- Cr2SiO5 (I4_1/amd): r²SCAN largest atomic magnetic moment 2.37 μ_B, Js 0.00 T, E(lowest non-FM order) − E(FM) -95 meV per magnetic atom
- cubic NiO: a learned potential, quasi-harmonic to first order, on a structure that the potential relaxed and DFT didn't mean linear thermal expansivity at 300 K calculated with a machine-learned force field (MLFF) 9.4 ×10⁻⁶ K⁻¹, mean αL (ML potential, 300–1000 K) 11.1 ×10⁻⁶ K⁻¹, Grüneisen parameter γ at 300 K (MLIP) 1.61, thermal pressure coefficient at 300 K from a machine-learning potential 5.94 MPa/K, αa(300 K) from a machine-learned interatomic potential 9.4 ×10⁻⁶ K⁻¹, b-axis CTE at 300 K (ML potential) 9.4 ×10⁻⁶ K⁻¹ [expt.: linear thermal expansion coefficient 12.28 10⁻⁶/K (305 K), linear thermal expansion coefficient 14 10⁻⁶/K; NiO (trigonal, R-3m): Grüneisen parameter 1.391 (single crystal, 296 K, ultrasonic pulse)]
- FeSi-type RuSi: r²SCAN formation enthalpy -0.7 eV/atom [expt.: RuSi (phase not stated): formation enthalpy -15.9 kcal/mol (298 K)]
- Ga4GeSb2Te (I-42m): r²SCAN phononic thermal conductivity κph parallel to the crystallographic a axis at 300 K from the BTE at the r2SCAN level 13.40 W m-1 K-1, lattice thermal conductivity along the b axis at 300 K (BTE, r2SCAN) 13.40 W m-1 K-1, r2SCAN BTE lattice thermal conductivity along c at 300 K 12.40 W m-1 K-1, Λ at κ_cum/κL = 0.5 (r2SCAN phonon BTE, 300 K) 126.4 nm, κL (avg., isotopically pure, 300 K, r2SCAN-BTE) 13.36 W m-1 K-1, four-phonon scattering rate of heat-carrying phonons normalized to their total rate at 300 K (Boltzmann equation, r2SCAN functional) 10.4 %
- cubic WNa2O4: AMSET without the carriers' screening of phonons (r2SCAN's bands fitted to HSE06's, with spin-orbit coupling) μn at 600 K from AMSET 0.0 cm² V⁻¹ s⁻¹, peak n-type thermoelectric power factor S²σ at 600 K from AMSET 1.3 μW/(cm K²), AMSET-predicted Seebeck coefficient α at 600 K for 10¹⁹ cm⁻³ electron doping -645 μV/K, zT_max (n-type, 600 K, assumed κ_lat) 0.08, electron drift mobility along the second-best axis at T = 600 K from AMSET 0.0 cm² V⁻¹ s⁻¹, polar optical phonon scattering rate of electrons in the pure crystal at 600 K 120.1 per ps
- Mn3As (Cmcm): r²SCAN mass per unit volume 6.51 g/cc, energy relative to competing phases -2 meV atom⁻¹, crystal binding energy relative to isolated atoms 3.41 eV/atom, DOS(EF) 0.57 per eV per atom
- Cu4SrSi (P-6m2): r²SCAN mass per unit volume 6.44 g/cc, energy relative to competing phases 87 meV atom⁻¹, crystal binding energy relative to isolated atoms 3.80 eV/atom, DOS(EF) 0.52 per eV per atom
- NiRb2F6 (Fm-3m): r²SCAN bulk modulus B 22 GPa
- YScO4 (Cm): HSE largest principal value of the lattice thermal conductivity tensor at 300 K (HSE06, phonon BTE) 12.78 W m-1 K-1
- Ni15Co2Sc2 (P6_3/mmc): r²SCAN shear modulus 86 GPa, modulus of elasticity 223 GPa
- Mo2SbAs3O12 (Pm): phonons at Γ and the response to a field (r2SCAN) ε_static as supplied to AMSET 12.1, effective energy of the polar optical phonons 73 meV
- AlZnSbTe (Pmm2): r2SCAN+rVV10 volume 29 Å^3/atom